Calculations on rhombohedral scandium indium nitride Sc4In3N7 (R-3m, #166) with GGA-PBEsol yield a volume of 11.7 Å³/atom.

With HSE06 hybrid DFT, we obtain for tetragonal Nb7Pt intermetallic (I4/mmm, #139) an elastic constant C33 of 323.5 GPa, an elastic constant C44 of 66.34 GPa, a Poisson's ratio (Hill average) of 0.339, a longitudinal speed of sound in a polycrystal of 5.458 km/s, a transverse speed of sound in a polycrystal of 2.697 km/s and an elastic Debye temperature of 348.2 K.

Calculations on fluorite-type PtSn2 (Fm-3m) with r2SCAN meta-GGA yield a formation energy of -0.44 eV/atom.

With PBEsol+SOC, we obtain for CoNiTe2O2 (P4mm) (-2.4% biaxial strain in the (001) plane) a density of states within about 0.2 eV of the Fermi level of 0.721 states/eV per atom, a largest spin moment on one atom of 0.464 μB and a largest orbital moment on one atom, in size of 0.066 μB.

With WC, we obtain for trigonal tantalum niobium carbide Ta4Nb2C3 (P3m1, #156) a density of states within about 0.2 eV of the Fermi level of 0.259 states/eV per atom.

With r2SCAN meta-GGA, we obtain for tetragonal Mg3Cu2In intermetallic (P4/mmm, #123) (keeping the Mg3Au2In lattice) a mean distance to the nearest neighbour of 2.859 Å and a mean distance from the Cu site to its 14 nearest neighbours of 3.024 Å.

When CuCrSe2 (R3m) is measured, a = 3.676, c = 19.37 Å (rhombohedral). Calculations on rhombohedral copper chromium selenide CuCrSe2 (R3m, #160) with r2SCAN meta-GGA yield a lattice constant a of 3.725 Å, a lattice constant c of 19.07 Å, a density of 5.947 g/cm³, a mean distance to the nearest neighbour of 2.406 Å, a shortest distance from Cr to its first shell of neighbours of 2.514 Å and a longest distance from Cr to its first shell of neighbours of 2.733 Å.

Calculations on rhombohedral ordered Hf0.5Zr0.5Ge (R-3m, #166) (keeping the HfTiGe2 lattice) with TPSS yield a density of states within about 0.2 eV of the Fermi level of 0.226 states/eV per atom and a mean Fermi velocity of 4.893 10⁵ m/s.

Calculations on monoclinic RuAl7 intermetallic (P2/m, #10) with GGA-PBEsol yield a volume of 15.3 Å³/atom.

With AM05, we obtain for Sc3NiGa2Al3 (P-62m) a volume of 16.7 Å³/atom.

As measured, RbCeS2 (R-3m) has a volume of 29.77 Å³/atom (293 K, diffraction). With r2SCAN meta-GGA, we obtain for rhombohedral rubidium cerium sulfide RbCeS2 (R-3m, #166) a volume of 30.1 Å³/atom.

With DFT-LDA, we obtain for B2 GaRh a density of states within about 0.2 eV of the Fermi level of 0.424 states/eV per atom, a mean Fermi velocity of 4.686 10⁵ m/s, a Drude plasma energy (mean over directions) of 5.279 eV and a resistivity times mean free path, ρλ (mean over directions) of 13.81 10⁻¹⁶ Ω m².